Computed values

r2SCAN+SOC run on trigonal Hf1 N3 Ti1 V1 (P3m1, #156), -0.8% biaxial strain in the (0001) plane finished: atomic volume = 9.9 Å^3/atom
r²SCAN run on cubic Cu1 Ga1 Mg1 Y1 (F-43m, #216) finished: atomic volume = 19.0 Å^3/atom
PET-OMat-S (machine-learned potential) run on monoclinic Pt1 Te5 (P2/m, #10) finished: atomic volume = 30.2 Å^3/atom
PET-MAD-S 1.6+D3(BJ) (machine-learned potential) run on tetragonal Cu2 Sr1 Te2 (I4/mmm, #139), +2.4% uniaxial strain along [100] finished: atomic volume = 24.1 Å^3/atom
HSE run on triclinic Sb1 Se1 Te1 (P-1, #2) (remark: doubtful: the cell's symmetry or starting geometry may have kept it from a lower structure) finished: atomic volume = 31.4 Å^3/atom
HISS run on FePtNi10 (C2/m), -0.8% uniaxial strain along [010] finished: atomic volume = 11.7 Å^3/atom
GGA-PBEsol run on monoclinic Ga1 Se5 Sr1 Ta1 (C2/c, #15) finished: atomic volume = 25.9 Å^3/atom
GFN1-xTB (tight binding) run on tungstenite (WS2) (P63/mmc, #194), -2% biaxial strain in the (0001) plane (remark: doubtful: it relaxed to a cell whose proportions differ from the given one's by over 8%) finished: atomic volume = 16.5 Å^3/atom [experiment: unstrained WS2 (P63/mmc): volume 17.68 Å³/atom (diffraction)]
PBEsol+D3(BJ) run on orthorhombic Se2 Si1 (Ibam, #72) (remark: doubtful: it relaxed to a cell whose proportions differ from the given one's by over 8%) finished: atomic volume = 24.7 Å^3/atom [experiment: volume 28.25 Å³/atom (diffraction)]
GGA-PBEsol run on orthorhombic K2 Li1 Na1 S4 Zn2 (C222, #21) finished: atomic volume = 21.3 Å^3/atom
HSE12s run on monoclinic H4 K4 S1 Se2 Te1 (Cm, #8) finished: atomic volume = 27.2 Å^3/atom
LDA run on tetragonal Cs1 Na2 Rb1 Se1 Te1 (P4mm, #99) finished: atomic volume = 32.8 Å^3/atom
GGA-PBEsol run on tetragonal ordered In0.75Ga0.25Bi (I-42m, #121) finished: atomic volume = 36.3 Å^3/atom
LDA run on monoclinic Cd1 S3 Zn2 (Cc, #9), at 2 GPa finished: atomic volume = 20.0 Å^3/atom
r²SCAN run on orthorhombic Hg1 Mg3 S1 Se3 (Amm2, #38) finished: atomic volume = 26.1 Å^3/atom
PET-MAD-S 1.6 (machine-learned potential) run on tetragonal Nb1 O10 P2 Sb1 (P4mm, #99) finished: atomic volume = 11.7 Å^3/atom
r²SCAN run on monoclinic Cr1 Na1 S4 Ti1 (Cm, #8), at 10 GPa finished: atomic volume = 16.9 Å^3/atom
r²SCAN run on Li2O (P42/mnm), started as P42/mnm finished: atomic volume = 9.4 Å^3/atom [experiment: Li2O (Fm-3m): volume 8.19 Å³/atom (diffraction)]
HSE run on monoclinic Mo1 P2 (C2/m, #12), at 9 GPa finished: atomic volume = 13.7 Å^3/atom
BEEF-vdW run on monoclinic As4 Ta3 W1 (C2, #5) finished: atomic volume = 17.4 Å^3/atom
WC run on cubic Mo1 Nb1 V4 (F-43m, #216) finished: atomic volume = 14.3 Å^3/atom
N12 run on Sr3As2 (P-3m1) finished: atomic volume = 31.6 Å^3/atom
HSE run on monoclinic Mg1 O6 V2 (C2/m, #12) finished: atomic volume = 13.2 Å^3/atom [experiment: volume 11.28 Å³/atom (diffraction)]
LDA run on Ru3RhAl4 (Cmmm) finished: atomic volume = 12.9 Å^3/atom
LDA run on SrRuGa (P4/nmm) finished: atomic volume = 22.2 Å^3/atom
r2SCAN+D3(BJ)-ATM run on Se1 Zn1, -3% uniaxial strain along [001] finished: atomic volume = 22.3 Å^3/atom [experiment: unstrained Se1 Zn1 (F-43m): volume 22.55 Å³/atom (diffraction)]
r²SCAN run on tetragonal Al1 Ca1 Cd3 (I4mm, #107), at 2 GPa finished: atomic volume = 23.1 Å^3/atom
GGA-PBEsol run on blue gold (AuIn2) finished: atomic volume = 23.3 Å^3/atom [experiment: volume 22.91 Å³/atom (diffraction)]
GGA-PBEsol run on cubic Al4 N3 P1 (P-43m, #215), +2.25% biaxial strain in the (001) plane finished: atomic volume = 12.9 Å^3/atom
GGA-PBEsol run on trigonal Cd1 In2 Ni9 (P-3m1, #164) finished: atomic volume = 12.4 Å^3/atom
BLYP run on tetragonal Co3 Ir3 Mo1 Ti1 (P-4m2, #115) finished: atomic volume = 13.8 Å^3/atom
GGA-PBEsol run on orthorhombic As5 B2 In3 (Imm2, #44) finished: atomic volume = 21.3 Å^3/atom